Computed values

When rhombohedral CdHfN$_2$ (space group R$\bar{3}$m) is calculated with r2SCAN, the heat of formation is -0.95 eV per atom.

We ran Stillinger-Weber (force field) on zinc-blende CdS (space group F-43m) (+1.5% uniaxial strain along [111]) and found that its V/N is 25.1 Å³/atom. When unstrained CdS (F-43m) is measured, the volume is 24.81 Å³/atom (diffraction).

We ran PBEsol on cubic trichromium silicide (Cr$_3$Si) (space group Fm$\bar{3}$m) and found that its total magnetic moment per atom is 0.24 μB/atom.

We ran GW (G0W0 from HSE06) on 2H-tungsten(IV) telluride (under biaxial strain of +0.8% in the (0001) plane) and found that its calculated band gap E$_g$ is 1.25 eV. As measured, WTe2 (Pmn21) has a band gap of 0.07 eV (nanostructure, 1 layer, micro-focus laser ARPES at 30-40 K).

When Mn3Sn (space group Fm-3m) is calculated with vdW-DF-cx (remark: not the ground state), the total magnetic moment per atom is 2.36 μB/atom.

We ran HSE06 on trigonal FrRbAg$_2$Te$_2$ (space group P$\bar{3}$m1) (strained +3.38% in shear between [11$\bar{2}$0] and [1$\bar{1}$00]) and found that its calculated min. direct gap is 1.115 eV, its strain energy per atom is 2.298 meV per atom and its shear stress τ is 0.583 GPa.

We ran SCAN+rVV10 on W2VSi2C5 (space group P3m1) and found that its V/N is 11.4 Å³/atom.

We ran MACE-MPA-0 (machine-learned potential) on tetragonal YZrAl (space group P4/nmm) and found that its V/N is 24.7 Å³/atom.

When monoclinic MgSbO$_2$F (space group P2$_1$/m) (uniaxial strain ∥ [001]: -2%) is calculated with BEEF-vdW, the V/N is 14.4 Å³/atom.

When tetragonal Ge$_3$Si$_7$ (space group I$\bar{4}$m2) is calculated with r2SCAN, the calculated band gap E$_g$ is 0.60 eV. As measured, Si0.70Ge0.30 (alloy, amorphous) has an optical gap of 1.5 eV (film, hydrogenated amorphous alloy).

We ran HSE06 on tetragonal AgMn$_2$InTe$_4$ (space group I$\bar{4}$2m) (under biaxial strain of -0.75% in the (001) plane) and found that its total magnetic moment per atom is 0.00 μB/atom.

When InGa2Bi3 (space group I-4m2) is calculated with PET-OMAD-S (machine-learned potential) (remark: metallic, and in good metals electrons carry most of the heat; the lattice part leaves out scattering by electrons, so may be too high), the wavenumber of the lowest-lying optical phonon at the Brillouin zone centre (negative if imaginary) is 26.45 cm⁻¹, the isotropic average of the lattice thermal conductivity tensor at 300 K is 3.482 W/m-K, the basal-plane (⊥ c) lattice thermal conductivity at T = 300 K is 3.700 W/m-K, the c-axis lattice thermal conductivity at 300 K is 3.045 W/m-K and the average κ$_L$ at 300 K (isotopically pure) is 3.487 W/m-K.